Simulation summary

compound, symmetry, system, functional, remark, result, experimental value
intermetallic LaSc2Al2 (100), P4/mbm, 17.0-Å-thick slab, DFT-r2SCAN, -, vacuum work function 4.0 eV, -
strontium tin oxide (Sr2SnO4), Cmce, "In_Sr defect, site fraction 1/8", TPSSh, -, calculated largest energy gap near the Fermi level 1.750 eV; calculated E_gap (HOMO-LUMO) 0.659 eV; net spin magnetization integrated over the cell 0.988 Bohr magnetons; max. atomic spin moment m_s 0.354 Bohr magnetons, "undoped Sr2SnO4 (Cmce): optical gap = 4.6 eV (roughly, at an unstated temperature, by optical absorption)"
ordered Sn0.375Ge0.625S0.375Te0.625, Pm, "Sb_Te defect (site 2 of 5), dopant: Sb, 10%", r2SCAN+rVV10, -, calculated E_gap (HOMO-LUMO) 0.000 eV, -
beta-MnO2, P4_2/mnm, "Fe_Mn defect, site fraction 1/8", DFT-r2SCAN, -, DOS within ~0.4 eV of E_F 0.070 states/eV per atom; spin polarisation near the Fermi level 39.56 %; net spin magnetization integrated over the cell 0.999 Bohr magnetons; max. atomic spin moment m_s 2.418 Bohr magnetons, -
intermetallic TiCoNiGa (110), F-43m, 8.2-Å-thick slab, AM05, doubtful: it includes the strain energy of another functional's geometry, γ_surf 2.1 J/m^2, -
TaSn3Se8, P-3m1, "neutral Sn vacancy (site 2 of 2), 36-atom cell", r2SCAN+D3(BJ), -, DOS within ~0.4 eV of E_F 0.498 states/eV per atom, -
Ti2NAs (11-20), R3m, 9.4-Å-thick slab, DFT-HSE06, -, DOS within ~0.2 eV of E_F 0.305 states/eV per atom, -
ordered Cs0.2Rb0.8Br (110), I4/mmm, 13.9-Å-thick slab, r2SCAN+D3(BJ), -, valence band maximum below the vacuum level 6.0 eV, -